First-principles data

| Formula | Symmetry | Functional | Remark | Result | observed |
|---|---|---|---|---|---|
| Zn(ClO2)2 | C2 | DFT-r2SCAN | - | theoretical energy band gap 2.33 eV | - |
| KPdH4 | P4/mmm | r2SCAN+rVV10 | - | V/N 10.8 Å³/atom | - |
| PtSbP | Pca21 | DFT-r2SCAN | - | V/N 19.1 Å³/atom | - |
| KC3 | P-3m1 | DFT-r2SCAN | - | ΔHf -0.04 eV per atom | - |
| Na2Ca(CO3)2 | R-3 | DFT-r2SCAN | - | V/N 11.9 Å³/atom | Na2Ca(CO3)2 (Pbca): volume 12.20 Å³/atom (296 K, diffraction) |
| Li2Hg3PbBi4 | P4mm | r2SCAN+rVV10 | - | net magnetic moment μ 0.00 μ_B/atom | - |
| LiCaCd2 | Fm-3m | DFT-r2SCAN | - | mass density 4.73 g/cm³; cohesive energy per atom 1.69 eV per atom; N(EF) 0.569 per eV per atom | - |
| RbB3O5 | C2 | DFT-r2SCAN | without LO-TO splitting | highest optical phonon frequency at Γ 1409 cm^-1 | - |
| BiHgSbS4 | Cm | DFT-HSE06 | - | theoretical energy band gap 1.52 eV | - |
| BaPtBi | P-6m2 | PBEsol, harmonic | - | lowest Γ-point optical phonon frequency (PBEsol, negative if imaginary) 55 cm^-1; PBEsol maximum zone-center phonon frequency without the nonanalytic term 144 cm^-1; lowest phonon frequency at cell-doubling q-points (PBEsol, negative if imaginary) 17 cm^-1; upper edge of the PBEsol phonon spectrum 148 cm^-1 | - |
| Bi2TaO5F | Pca21 | DFT-r2SCAN | - | mass density 9.47 g/cm³; formation energy ΔEcp relative to the most competing phases -1 meV per atom; cohesive energy per atom 5.33 eV per atom | - |
| RbSbO2 | C2/c | G₀W₀@r2SCAN | - | minimum direct G0W0 band gap (r2SCAN starting point) 4.14 eV; offset of the smallest direct gap above the band gap in G0W0 starting from r2SCAN 0.00 eV | - |